* orthorhombic ordered W$_{0.5}$Mo$_{1.5}$N (space group #44): PET-MAD-S 1.6 (machine-learned potential) enthalpy of formation -0.29 eV per atom
* hexagonal CuV$_3$Ta$_2$ (space group #194): GGA-PBE enthalpy of formation -0.03 eV per atom
* trigonal InAgPCl (space group #156): GGA-PBEsol enthalpy of formation -0.33 eV per atom
* orthorhombic AlZrB$_4$ (space group #47): GGA-PBE enthalpy of formation -0.45 eV per atom
* tetragonal ThP$_2$ (space group #129): r²SCAN enthalpy of formation -1.18 eV per atom
* hexagonal CuCo (space group #187): optB86b-vdW enthalpy of formation 0.16 eV per atom
* CaBa3O8 (space group R-3): r²SCAN (remark: doubtful: it includes the strain energy of another functional's geometry) enthalpy of formation -1.95 eV per atom
* orthorhombic ordered In$_{0.5}$Ga$_{0.5}$Se (space group #23): GGA-PBE (remark: doubtful: it includes the strain energy of another functional's geometry) enthalpy of formation -0.41 eV per atom
* aluminum nitride: PET-OMat-S+D3(BJ) (machine-learned potential) enthalpy of formation -1.56 eV per atom; vs measured: formation enthalpy = -318.6 kJ/mol, or -1.651 eV/atom (hexagonal)
* MnSnS3 (space group R3m): vdW-DF-C09 enthalpy of formation -0.65 eV per atom
* trigonal ordered InSe$_{0.75}$S$_{0.25}$ (space group #164), P-3m1 order with 0% unlike pairs: PET-OMAD-S+D3(BJ) (machine-learned potential) enthalpy of formation -0.46 eV per atom
* Sc6InN7 (space group R-3m): GGA-PBEsol enthalpy of formation -1.76 eV per atom
* trigonal HgCdSeTe (space group #156): MS2 (remark: doubtful: it includes the strain energy of another functional's geometry) enthalpy of formation -0.29 eV per atom
* orthorhombic AlTi$_2$Hf$_2$N$_5$ (space group #44): MACE-MPA-0 (machine-learned potential) enthalpy of formation -1.60 eV per atom
* CrBr2 (space group P42/mnm): DFT-LDA (remark: doubtful: it includes the strain energy of another functional's geometry) enthalpy of formation -0.72 eV per atom; vs measured: CrBr2 (monoclinic, C2/m): formation enthalpy = -302.1 kJ/mol, or -1.044 eV/atom (298 K)
* GeO2 (space group Fm-3m): GGA-PBE enthalpy of formation -0.95 eV per atom; vs measured: GeO2 (P3121): formation enthalpy = -550 kJ/mol (298 K, thermochemical tables)
* trigonal Pt$_3$TeSe$_5$ (space group #156): DFT-LDA (remark: doubtful: it includes the strain energy of another functional's geometry) enthalpy of formation -0.40 eV per atom
* hexagonal Au$_2$Th (space group #191): r²SCAN enthalpy of formation -0.78 eV per atom
* Hg2MgSe2Te (space group Immm): PET-MAD-S 1.6 (machine-learned potential) enthalpy of formation -0.46 eV per atom
* trigonal CuAgCo (space group #156): GGA-PBEsol (remark: not the ground state) enthalpy of formation 0.30 eV per atom
* monoclinic CrCdTe$_2$ (space group #8): GGA-PBEsol (remark: not the ground state) enthalpy of formation 0.03 eV per atom
* SrCuSb (space group P63/mmc): r²SCAN enthalpy of formation -0.84 eV per atom
* orthorhombic In$_4$NAs$_3$ (space group #38): DFT-LDA enthalpy of formation -0.05 eV per atom
* Cd2GeSiN4 (space group P21): PET-OMAD-S (machine-learned potential) enthalpy of formation -0.39 eV per atom
* HfWO5 (space group I4mm): GGA-PBEsol enthalpy of formation -2.64 eV per atom
* rhombohedral NiIrV$_2$Si$_2$ (space group #160): GGA-PBE (remark: doubtful: it includes the strain energy of another functional's geometry) enthalpy of formation -0.44 eV per atom
* trigonal LaBi$_2$CuSe$_5$ (space group #156): rVV10 (remark: doubtful: it includes the strain energy of another functional's geometry) enthalpy of formation -0.69 eV per atom
* trigonal WTa$_2$C$_3$ (space group #164): r²SCAN enthalpy of formation -0.39 eV per atom
* monoclinic ordered Zr$_{0.25}$Ti$_{0.75}$Si$_2$ (space group #8): SevenNet-l3i5 (machine-learned potential) enthalpy of formation -0.59 eV per atom
* MnVAsBi (space group P3m1): SevenNet-l3i5 (machine-learned potential) enthalpy of formation -0.01 eV per atom
* trigonal Au$_2$Li (space group #164): PET-OMAD-S (machine-learned potential) enthalpy of formation -0.30 eV per atom
* tetragonal In$_2$Pb$_3$O$_5$F$_2$ (space group #139): SevenNet-l3i5 (machine-learned potential) enthalpy of formation -1.53 eV per atom